HSE06 run on trigonal Zn2HfS4 (P-3m1, No. 164) finished: theoretical least direct gap = 2.52 eV
r2SCAN run on CsNbN2 (Fd-3m) finished: theoretical least direct gap = 2.01 eV
HSE06 run on rhombohedral LiBaP3O9 (R3, No. 146) finished: theoretical least direct gap = 7.34 eV
HSE06 run on monoclinic NaCrF4 (P21/c, No. 14) finished: theoretical least direct gap = 5.08 eV
HSE06 run on LiAlSe2 (Cmmm) finished: theoretical least direct gap = 3.25 eV; vs expt.: LiAlSe2 (Pna21): band gap 3.6 eV (powder, optical band gap)
HSE06 run on monoclinic H2Si2CO3 (C2, No. 5) finished: theoretical least direct gap = 7.31 eV, density = 2.10 g/cm³, energy above competing phases = 30 meV/atom
HSE06 run on cubic Cs2AgSbF6 (Fm-3m, No. 225) finished: theoretical least direct gap = 4.55 eV
r2SCAN run on orthorhombic MnClF (Pmn21, No. 31) finished: theoretical least direct gap = 3.49 eV
r²SCAN+U run on monoclinic MoTcF7 (C2, No. 5) finished: theoretical least direct gap = 1.48 eV
HSE06 run on trigonal TlAsTeO6 (P312, No. 149) finished: theoretical least direct gap = 3.47 eV
PBE run on orthorhombic LiCaSb (Pnma, No. 62) finished: theoretical least direct gap = 0.66 eV
r²SCANh run on rhombohedral RbRu(CO3)2 (R-3, No. 148) finished: theoretical least direct gap = 1.89 eV, density = 3.89 g/cm³
HSEsol run on triclinic La4OsBrCl3 (P-1, No. 2) finished: theoretical least direct gap = 0.88 eV, theoretical band gap with spin-orbit coupling = 0.77 eV, density = 5.56 g/cm³, energy above competing phases = 24 meV/atom
r²SCAN+U run on norsethite-type barium manganese carbonate (R-3m, No. 166) finished: theoretical least direct gap = 3.94 eV
r2SCAN run on orthorhombic PbSiS3 (Cmce, No. 64) finished: theoretical least direct gap = 2.72 eV
HSE06 run on cubic Y2CdO4 (Fd-3m, No. 227) finished: theoretical least direct gap = 4.11 eV
PBE0 run on CaYbO2 (R-3m) finished: theoretical least direct gap = 2.12 eV, density = 7.18 g/cm³
HSE06 run on rhombohedral LiScTe2 (R-3m, No. 166) finished: theoretical least direct gap = 2.07 eV
HSE06 run on alpha-tristrontium phosphate finished: theoretical least direct gap = 7.57 eV, density = 4.49 g/cm³, energy above competing phases = -27 meV/atom; vs expt.: density 4.53 g/cm³ (trigonal)
HSE06 run on rhombohedral LiYSe2 (R-3m, No. 166) finished: theoretical least direct gap = 3.63 eV
HSE06 run on monoclinic Ca5Y4O11 (C2/m, No. 12) finished: theoretical least direct gap = 5.21 eV
HSE06 run on hexagonal SrP2N4 (P6322, No. 182) finished: theoretical least direct gap = 4.43 eV
HSE06 run on K4Si5 (I4) finished: theoretical least direct gap = 1.62 eV
HSE06 run on SrSi(PO4)2 (C2/m) finished: theoretical least direct gap = 7.63 eV